With PBEsol, we obtain for the (010) surface of FeB-type TiSi [Pnma] (5.4 Å film) a surface energy of 2.18 J/m2.
Calculations on the (111) surface of L12 PtAu₃ (7.0 Å film) with WC yield a computed band gap of 0.00 eV.
Calculations on the neutral point defect V_Se (next to 2 Ta and 1 Zr) in a sheet of HfZrTaSe₆ (27-atom cell) with PBE yield a work function of 4.86 eV.
Calculations on LaOI [P4/nmm] with MACE-MPA-0+D3(BJ) (machine-learned potential) yield a volume of 25.3 Å³/atom. As measured, LaOI (P4/nmm) has a volume of 26.12 Å³/atom (diffraction).